First-principles data

NbMnSc2O7 in Cm | r2SCAN | mass density: 3.917 g/cm³ | mean nearest-neighbor separation: 1.920 angstrom | lattice parameter a: 6.256 angstrom | b: 9.109 angstrom | length of lattice vector c: 5.264 angstrom | β (conventional cell): 98.68 degrees
AlInAu2Pt2Ti2 in P-4m2 | HSE06 | theoretical Eg: 0.00 eV
ordered Mg0.5Cd0.5As2 in P2221, (2,2) superlattice | PBEsol | electron effective mass: 0.24 mₑ
PbWO4 in Cmcm | optB88-vdW | volume: 14.1 Å³/atom [measured: PbWO4 (I41/a): volume 15.28 Å³/atom (diffraction)]
Pt4Mo in I4/m | PBEsol | bulk modulus B0: 298 GPa
CaRbCO3F in P-6m2, keeping the RbSrCO3F lattice | PBEsol | theoretical Eg: 4.08 eV
NaAgF6 in R-3 | r2SCAN (remark: doubtful) | lattice parameter a: 5.125 angstrom | length of lattice vector c: 14.63 angstrom
A15 IrV3, (111) in-plane biaxial strain of +3.6% | PBEsol | volume: 13.7 Å³/atom [measured: unstrained IrV3 (Pm-3n): volume 13.70 Å³/atom (diffraction)]
Hf3TeS2H3Br3 in Cm | optB88-vdW | hole effective mass (harmonic mean over directions): 0.797 mₑ | HfSHBr–HfTeHBr mixing energy (R3m endmembers as reference): 1.381 meV per atom
Sc2SeTe2 in R-3m | rVV10 | GH: 20.85 GPa | Young's modulus (Voigt–Reuss–Hill average): 51.85 GPa | C11: 80.13 GPa | C12: 20.91 GPa | C13: 15.05 GPa
ordered Sc0.625Al0.375N in R-3m | r2SCAN0 | volume: 10.1 Å³/atom
ZrSi2C3 in I-4m2 | r2SCAN | electron effective mass: 0.29 mₑ
Al2ZnAuY in I4mm | r2SCAN | N(E) within ~0.2 eV of EF: 0.347 states/eV per atom | direction-averaged ωp: 5.561 eV | free-carrier plasma energy in the ab plane: 5.676 eV | ħω_p,c: 5.323 eV | ρ × λ (directional average): 13.35 10⁻¹⁶ Ω m² | resistivity–mean free path product in the basal plane: 12.88 10⁻¹⁶ Ω m²
Au9Pt2Ni in C2/m | PBEsol | volume: 16.1 Å³/atom
SnNi10Sb in C2/m | r2SCAN | formation enthalpy: -0.02 eV atom⁻¹
Al4Ga2N3As3 in Cm | PBEsol | N(E) within ~0.4 eV of EF: 0.082 states/eV per atom | GH: 46.79 GPa | Young's modulus (Voigt–Reuss–Hill average): 121.4 GPa | νH: 0.297 | vL (polycrystal): 6.042 km s⁻¹ | shear sound speed (polycrystalline): 3.246 km s⁻¹
NiGeSb in R-3m | PBEsol | N(E) within ~0.2 eV of EF: 0.337 states/eV per atom | C11: 128.4 GPa | C12: 55.67 GPa | C13: 43.96 GPa | C33: 68.98 GPa | C44: -0.17 GPa
copper aluminium ditelluride in I-42d | PBEsol+D3 (remark: without LO-TO splitting) | ω_max(Γ): 334 1/cm
ZnRuMg2 in Imm2 | r2SCAN | volume: 15.7 Å³/atom
GaBiO2S in P4mm | HSE06 | theoretical Eg: 2.41 eV
MnBa2H7 in Cm | r2SCAN | hole effective mass (harmonic mean over directions): 6.125 mₑ | GH: 13.33 GPa | Young's modulus (Voigt–Reuss–Hill average): 36.07 GPa | νH: 0.353 | vL (polycrystal): 3.721 km s⁻¹
Mg2BiS in R-3m | SevenNet-l3i5 (machine-learned potential) | GH: 17.68 GPa | Young's modulus (Voigt–Reuss–Hill average): 47.73 GPa | C11: 79.12 GPa | C12: 42.02 GPa | C13: 35.67 GPa | C33: 92.96 GPa
Mg2Ba2Se3S in Pmm2 | PBEsol | vL (polycrystal): 4.143 km s⁻¹ | shear sound speed (polycrystalline): 2.272 km s⁻¹ | θD from the mean sound velocity: 251.2 K
Co5Cr in Cmmm | PBEsol (remark: doubtful) | volume: 10.3 Å³/atom
Be3Zn3Se5Te in P3m1 | PBEsol | hole effective mass (harmonic mean over directions): 0.361 mₑ | GH: 35.96 GPa | Young's modulus (Voigt–Reuss–Hill average): 91.68 GPa | C11: 119.4 GPa | C12: 42.51 GPa
yttrium hypocarbide electride, (0001) in-plane biaxial strain of -0.8% | PET-OMAD-S (machine-learned potential) | volume: 22.0 Å³/atom [measured: unstrained Y2C (R-3m): volume 22.71 Å³/atom (diffraction)]
ZnSr2Se2F2 in P-4m2, keeping the Sr2ZnTe2F2 lattice | evGW@r2SCAN | theoretical Eg: 3.45 eV
ordered Sn0.6Si0.4 in Imm2, +0.5% strain applied along the [010] axis | HSE06 | strain energy per atom: 0.217 meV per atom | uniaxial stress (+ tensile, − compressive): 0.490 GPa
HfInNaF6 in P312 | LDA (remark: doubtful: it relaxed to a cell whose proportions differ from the given one's by over 8%) | volume: 16.0 Å³/atom
4H-copper | HSE06 | volume: 12.0 Å³/atom [measured: Cu (Fm-3m): volume 11.58 Å³/atom (diffraction)]
AlCuMo in P4/nmm | r2SCAN | mass density: 7.360 g/cm³ | mean nearest-neighbor separation: 2.574 angstrom | lattice parameter a: 3.137 angstrom | length of lattice vector c: 8.551 angstrom | ⟨d⟩ from the Mo site to its 14 NNs: 2.843 angstrom
ZnMoNbTi in P4mm | PBEsol | N(E) within ~0.2 eV of EF: 0.835 states/eV per atom | ⟨vF⟩: 2.796 10⁵ m/s | GH: 55.03 GPa | Young's modulus (Voigt–Reuss–Hill average): 148.7 GPa | C11: 260.7 GPa | C12: 143.0 GPa